Within CHGNet 0.3.0 (machine-learned potential), tetragonal LaVO4 (I41/amd) (at 4.5 GPa) is found to have a V/N of 14.9 Å3/atom. When LaVO4 (P21/c) at ambient pressure is measured, the volume is 13.91 Å³/atom (diffraction).
Within HSE06+BSE, Ag₂TeF₆ (#162) is found to have an E_b (lowest direct exciton) of 1.203 eV, an E_X (lowest bright state) of 2.747 eV and a BSE refractive index at 589 nm of 1.984.
orthorhombic WB (+2.4% uniaxial strain along [010]) was studied in PET-OMat-S (machine-learned potential) (remark: without LO-TO splitting), where its ω_max(Γ) equals 656 cm-1.
Ge2Se3 (R-3m) was studied in r2SCAN+rVV10 (remark: without LO-TO splitting), where its ω_max(Γ) equals 262 cm-1.
Na2NbO3F (I4mm) was studied in r2SCAN+D3(BJ)-ATM, where its harmonic average of the effective mass of holes over crystal directions equals 1.611 m0.
Within SCAN+rVV10, Sn₃GeC₂Pb₂ (#160) is found to have a N(E) within ~0.4 eV of E_F of 0.346 states/eV per atom.
Within LDA, ordered YGa₀.₅Al₀.₅ (#225) is found to have a V/N of 21.6 Å3/atom.
AlCu₂Pd (#216) was studied in EAM (force field) (remark: without LO-TO splitting), where its ω_max(Γ) equals 252 cm-1.